formula; space group; system; theory; mean atomic volume [A^3/atom]; measured
NiAg₃; P4/mmm; -; PBEsol; 15.0; -
SnBi₄Te₇; P-3m1; -1.5% biaxial strain in the (0001) plane; LDA; 32.2; -
Fe₄PtNi₃; Cmmm; -1% uniaxial strain along [010]; MACE-MPA-0 (machine-learned potential); 12.1; -
WZ GaAs; -; -; PET-OMat-S+D3(BJ) (machine-learned potential); 23.0; GaAs (F-43m): volume = 22.59 Å³/atom (diffraction)
Hf₂S; P6₃/mmc; -2.4% biaxial strain in the (0001) plane; PBEsol; 18.2; -
Sn4As3; R-3m; -; PBEsol; 24.7; volume = 24.76 Å³/atom (diffraction)
Ge2As2Te5; P-3m1; at 2 GPa; rev-vdW-DF2; 26.5; -
skutterudite LaRu₄P₁₂; -; -0.8% biaxial strain in the (111) plane; r2SCAN; 15.3; -
Al₂Zr₂O₇; C2/m; at 12 GPa; rigid-ion Morse (force field); 11.2; -
GaNbO₄; C2/m; -0.75% biaxial strain in the (010) plane; PET-OMat-S (machine-learned potential); 12.9; unstrained GaNbO4 (C2): volume = 12.59 Å³/atom (diffraction)
GeSi₂N₄; Cc; +1% uniaxial strain along [010]; SevenNet-0+D3(BJ) (machine-learned potential); 10.2; -
CoNiSi₂; Pmc2₁; -; PET-OMat-S (machine-learned potential); 11.9; -
Ge₅C₃; P-43m; -; PBEsol; 14.3; -
YLuSi₂O₇; C2; +0.8% biaxial strain in the (001) plane; PBE; 13.2; -
Ta₃Nb₃V₂N₈; P3m1; -; r2SCAN; 10.3; -
GeGa₃SbS₇; P3m1; -; rVV10; 20.9; -